{"compound": "Mg2Hg2Zn3Te7", "space_group": "R3m", "method": "r2SCAN+rVV10", "cell volume per atom [A^3/atom]": 31.5}
{"compound": "cubic AlTi3C", "space_group": "Pm-3m", "system": "+2.4% equibiaxial strain in (001)", "method": "HSE03", "calculated band gap [eV]": 0.00}
{"compound": "ZnCo2In", "space_group": "P4/mmm", "method": "SevenNet-0 (machine-learned potential)", "remark": "doubtful: it relaxed to a cell whose proportions differ from the given one's by over 8%", "G_Hill [GPa]": 34.26, "E_Hill [GPa]": 95.16, "Poisson's ratio from the Hill-averaged bulk and shear moduli": 0.389, "longitudinal wave velocity of the polycrystalline aggregate [km/s]": 4.577, "transverse wave speed c_T in a polycrystalline solid [km/s]": 1.952, "Debye temperature Θ_D from the average sound velocity [K]": 274.1}
{"compound": "rhombohedral Al4InSb5", "space_group": "R3m", "method": "PET-OMat-S (machine-learned potential)", "frequency of the lowest Γ-point optical mode (negative values denote imaginary frequencies) [1/cm]": 29.07, "mean κ_lat (T = 300 K) [W m⁻¹ K⁻¹]": 12.95, "lattice thermal conductivity perpendicular to the c axis at 300 K [W m⁻¹ K⁻¹]": 15.44, "c-axis lattice thermal conductivity at 300 K [W m⁻¹ K⁻¹]": 7.956, "directionally averaged lattice thermal conductivity at 300 K without isotope scattering [W m⁻¹ K⁻¹]": 13.13}
{"compound": "Sc2In3AlN6", "space_group": "C2/m", "method": "PBEsol", "frequency of the lowest Γ-point optical mode (negative values denote imaginary frequencies) [1/cm]": 114.3, "average electronic part of the relative permittivity": 8.724, "mean κ_lat (T = 300 K) [W m⁻¹ K⁻¹]": 6.751, "directionally averaged lattice thermal conductivity at 300 K without isotope scattering [W m⁻¹ K⁻¹]": 6.754, "directionally averaged long-wavelength refractive index": 2.954}
{"compound": "cubic KRbS", "space_group": "F-43m", "method": "HSE06", "calculated band gap [eV]": 3.13}
{"compound": "trigonal GaMoN2", "space_group": "P3m1", "method": "PBEsol", "heat of formation [eV/atom]": -0.25}
{"compound": "rock salt BaTe", "space_group": "Fm-3m", "system": "+1.5% equibiaxial strain in (001)", "method": "PBEsol", "cell volume per atom [A^3/atom]": 43.2, "observed": "unstrained BaTe (Fm-3m): volume 42.62 Å³/atom (diffraction)"}